Calculated properties

Formula & Symmetry & Case & Theory & Remark & Result & experiment \\
\hline
HfTaVC$_{2}$ & R3m, no. 160 & - & PBEsol & - & resistivity times mean free path, ρλ (along c) 22.64 10⁻¹⁶ Ω m² & - \\
Ba & Im$\bar{3}$m, no. 229 & uniaxial ε_[111] = +2.4%, ε$_{⊥}$ = 0 & PET-MAD-S 1.6 (machine-learned potential) & - & energy relative to the unstrained cell 2.058 meV/atom; uniaxial stress, positive in tension 0.434 GPa & - \\
C15 HfW$_{2}$ & - & - & PBEsol & - & lattice constant a 7.542 Å; density 16.91 g/cm³; mean distance to the nearest neighbour 2.820 Å; shortest distance from Hf to its first shell of neighbours 3.127 Å; longest distance from Hf to its first shell of neighbours 3.266 Å & a = 7.594 Å (MgCu2 type), density 16.8 g/cm³ (approximate) \\
zinc-blende BN & - & +1% biaxial strain parallel to (001) & non-SCC DFTB (tight binding) & - & energy relative to the unstrained cell 2.684 meV/atom; mean in-plane stress, positive in tension 6.632 GPa & - \\
zinc-blende BAs & - & +2.4% biaxial strain parallel to (111) & PBEsol & - & calculated band gap 1.0 eV & unstrained BAs (cubic (zinc blende), F-43m): band gap 1.82 eV (single crystal, 300 K, UV-visible absorption) \\
GaInN$_{2}$ & P3m1, no. 156 & - & SCAN & - & volume 13 Å³ per atom & - \\
KAsS$_{2}$ & R$\bar{3}$m, no. 166 & - & PBE & doubtful & hole mass (harmonic mean over directions) 1.333 m_e & - \\
SrAl$_{4}$ & I4/mmm, no. 139 & - & PBEsol & - & resistivity at 300 K 21 μΩ cm & - \\
cubic spinel ZnAl$_{2}$S$_{4}$ & - & - & PBEsol+D3 & - & hole mass (harmonic mean over directions) 0.585 m_e & - \\
fcc Pt & - & - & PBEsol & - & elastic constant C44 80.51 GPa; Poisson's ratio (Hill average) 0.391; longitudinal speed of sound in a polycrystal 4.200 km/s; transverse speed of sound in a polycrystal 1.774 km/s; elastic Debye temperature 242.1 K & C44 76 GPa (fcc), Poisson's ratio 0.38 (fcc, commercial purity), longitudinal speed of sound 3.96 km/s (polycrystal, 293 K), transverse speed of sound 1700 m/s (298 K, approximate typical value), Debye temperature 240 K (fcc) \\
beta-Sn & I4$_{1}$/amd, no. 141 & pressure: 8 GPa & PW91 & - & volume 26 Å³ per atom & Sn (I41/amd) at ambient pressure: volume 27.05 Å³/atom (diffraction) \\
InAl$_{2}$P$_{2}$Sb & I$\bar{4}$m2, no. 119 & - & PET-OMAD-S (machine-learned potential) & without LO-TO splitting & highest zone-center phonon frequency 388 cm⁻¹ & - \\
In$_{3}$AlP$_{4}$ & P$\bar{4}$m2, no. 115 & - & PBEsol & - & elastic Debye temperature 329.2 K & - \\
chalcopyrite Ga$_{2}$PAs & I$\bar{4}$2d, no. 122 & - & PET-OMAD-S (machine-learned potential) & - & bulk modulus 71 GPa & - \\
ScGaN$_{2}$ & P3m1, no. 156 & -1% biaxial strain parallel to (0001) & PBEsol & - & bulk modulus 165 GPa & - \\
hexagonal La$_{2}$O$_{2}$S & P$\bar{3}$m1, no. 164 & - & PBE+D3(BJ) & - & volume 20 Å³ per atom & volume 19.70 Å³/atom (diffraction) \\
rock-salt NbC & - & +2% biaxial strain parallel to (001) & MEAM (force field) & - & volume 12 Å³ per atom & unstrained NbC (Fm-3m): volume 11.16 Å³/atom (diffraction) \\
cubic TiC & - & - & optB88-vdW & - & volume 10 Å³ per atom & volume 10.13 Å³/atom (diffraction) \\
InBPSb & R3m, no. 160 & - & LDA+SOC & doubtful: the gap is so narrow that the bands may be inverted & mean electron effective mass 0.33 electron masses & - \\
Ag$_{4}$BrCl$_{3}$ & Pm$\bar{3}$m, no. 221 & - & PBEsol & - & bulk modulus 56 GPa & - \\
AlBP$_{2}$ & R3m, no. 160 & - & PBEsol & - & calculated smallest direct gap 1.468 eV & - \\
MgZn$_{3}$O$_{4}$ & Pm$\bar{3}$m, no. 221 & - & PET-OMAD-S (machine-learned potential) & - & transverse speed of sound in a polycrystal 3.753 km/s; elastic Debye temperature 585.6 K & - \\
MoTaC$_{2}$ & P$\bar{3}$m1, no. 164 & - & r2SCAN & - & formation energy -0.1 eV per atom & - \\
hcp Ag & P63/mmc & +2% uniaxial strain along [1-100] & EAM (force field) & - & lowest optical phonon at the zone centre (negative if imaginary) 76.42 cm⁻¹ & - \\